compound	symmetry	method	remark	result	experimental value
hexagonal lanthanum bromide	P6₃/m, no. 176	PBE0	-	lattice constant a 8.070 Å; lattice constant c 4.501 Å	a = 7.971, c = 4.522 Å
BaMnF4	Cmc21	rVV10	-	spin moment of Mn 4.07 μB	ordered moment 4.8 μB (for Mn, neutron diffraction)
Ag₂Nb(S₂)(P₂S₆)	Pnma, no. 62	AM05	-	computed least direct gap 1.58 eV	-
NaCl-type lanthanum antimonide	-	PBE0	-	volume 34.9 Å³ per atom	volume 34.17 Å³/atom (diffraction)
t-sodium thiophosphate	-	hybrid DFT (HSE06)	-	volume 21.6 Å³ per atom	volume 21.44 Å³/atom (300 K, diffraction)
brown phase BaNd₂CuO₅	-	r2SCAN+rVV10	4f moments left out	magnetic moment 0.11 μB per atom	-
GdPd	Cmcm, no. 63	DFT (LDA)	-	volume 21.3 Å³ per atom	volume 22.41 Å³/atom (diffraction)
monoclinic gallium telluride	C2/m, no. 12	r2SCAN+rVV10	the highest of several in any direction	LO phonon at Γ 277 cm⁻¹	-